DFT results

Hf8Rh2AgAu (space group I4/mmm), -3% biaxial strain in the (110) plane / r²SCAN / lattice parameter a: 4.577 Å / c-axis lattice parameter: 21.72 Å / mass per unit volume: 14.17 g/cm3 / mean NN distance: 2.868 Å / shortest bond length from Ag to its first coordination sphere: 2.938 Å / largest Ag–ligand distance in the first coordination shell: 3.333 Å
PtS2Cl2 (space group C2/m) / HSE06+D3 / lattice parameter a: 13.84 Å / cell parameter along the b axis: 3.583 Å / c-axis lattice parameter: 4.314 Å / mass per unit volume: 5.184 g/cm3 / mean NN distance: 2.212 Å / β (conventional cell): 98.71 °
ordered Sn0.25Si0.25Ge0.5 (space group P-4m2), -2.25% biaxial strain in the (001) plane / r²SCAN / lattice parameter a: 4.018 Å / c-axis lattice parameter: 5.955 Å / mass per unit volume: 5.043 g/cm3 / mean NN distance: 2.460 Å / shortest bond length from Si to its first coordination sphere: 2.417 Å / largest Si–ligand distance in the first coordination shell: 2.417 Å
boron monoselenide (BSe) (space group Fmm2) / r2SCAN+D3(BJ) / lattice parameter a: 3.236 Å / c-axis lattice parameter: 5.595 Å / mass per unit volume: 4.543 g/cm3 / mean NN distance: 1.897 Å
TiGeO4 (space group Cmmm), at 10 GPa / r²SCAN / lattice parameter a: 6.293 Å / cell parameter along the b axis: 6.328 Å / c-axis lattice parameter: 2.879 Å / mass per unit volume: 5.344 g/cm3 / mean NN distance: 1.886 Å / shortest bond length from O to its first coordination sphere: 1.878 Å
CBiO3 (space group R-3m) / HSE06+D3 / lattice parameter a: 5.048 Å / c-axis lattice parameter: 18.82 Å / mass per unit volume: 6.452 g/cm3 / mean NN distance: 1.530 Å / average nearest-neighbor distance around Bi (CN = 6): 2.531 Å
CaIn2SnO6 (space group R3), at 3 GPa / HSE / lattice parameter a: 5.492 Å / c-axis lattice parameter: 14.62 Å / mass per unit volume: 6.320 g/cm3 / mean NN distance: 2.095 Å / shortest bond length from Ca to its first coordination sphere: 2.242 Å / largest Ca–ligand distance in the first coordination shell: 2.427 Å
CoCuAl (space group I4mm), -2.4% uniaxial strain along [110] / r²SCAN / lattice parameter a: 2.797 Å / c-axis lattice parameter: 8.800 Å / mass per unit volume: 7.213 g/cm3 / mean NN distance: 2.408 Å / shortest bond length from Cu to its first coordination sphere: 2.463 Å / largest Cu–ligand distance in the first coordination shell: 2.907 Å
MgNb2Ni3 (space group P4/mmm), +0.8% biaxial strain in the (001) plane / r²SCAN / lattice parameter a: 2.788 Å / c-axis lattice parameter: 10.81 Å / mass per unit volume: 7.635 g/cm3 / mean NN distance: 2.660 Å / shortest bond length from Ni to its first coordination sphere: 2.641 Å / largest Ni–ligand distance in the first coordination shell: 2.788 Å
Ca2PI (space group R-3m) / GGA-PBEsol / lattice parameter a: 4.248 Å / c-axis lattice parameter: 21.99 Å / mass per unit volume: 3.451 g/cm3 / mean NN distance: 2.953 Å [lab value: a = 4.31 Å]
HgZn2CdSSe3 (space group Cm), +0.75% biaxial strain in the (001) plane / HSE / lattice parameter a: 13.87 Å / cell parameter along the b axis: 4.147 Å / c-axis lattice parameter: 7.156 Å / mass per unit volume: 5.848 g/cm3 / mean NN distance: 2.478 Å / shortest bond length from Zn to its first coordination sphere: 2.415 Å
Mn6GaSn2Si3 (space group Cmmm) / GGA-PBEsol / lattice parameter a: 3.953 Å / cell parameter along the b axis: 11.88 Å / c-axis lattice parameter: 6.585 Å / mass per unit volume: 7.745 g/cm3 / mean NN distance: 2.481 Å / shortest bond length from Mn to its first coordination sphere: 2.398 Å